Simulation summary

According to HSEsol, V [Im-3m, no. 229] has an atomic volume of 13 Å3/atom. Experimentally, it has a volume of 13.88 Å³/atom (diffraction).
At the HSE06+D3 level, orthorhombic ZnGeN2 shows a computed E_g of 3.4 eV. When it is measured, the band gap is 3.2 eV (powder, diffuse reflectance at room temperature).
According to r²SCAN, quartz-type GaAsO4 has a cell parameter along the c axis of 11.448 Å. As measured, GaAsO4 (P3121) has a = 4.997, c = 11.386 Å (experimental value quoted from Cambon et al.).
According to PBE+D3, double perovskite Sr2YTaO6 has an atomic volume of 14 Å3/atom. In experiments on Sr2YTaO6 (P21/c), the volume is 14.04 Å³/atom (293 K, diffraction).
At the GGA-PBEsol level, NaCl-type HfC shows a C33 of 540 GPa, a C44 of 174 GPa and a C66 of 174 GPa. Experiment gives it a C44 of 180 GPa.
At the vdW-DF2 level, CsNbB2O6 [Pmn21, no. 31] shows a unit-cell parameter a of 7.672 Å, a b-axis lattice constant of 4.072 Å and a cell parameter along the c axis of 9.895 Å. In the lab, CsNbB2O6 (Pmn21) shows a = 7.527, b = 3.988, c = 9.717 Å (diffraction, on the paper's own axes).
According to HSE06, NaB3O5 [P21/c, no. 14] has a computed E_g of 7.0 eV.
According to GGA-PBEsol, cubic CaZrO3 [Pm-3m, no. 221] has a computed smallest direct band-gap energy E_g,dir of 3.57 eV.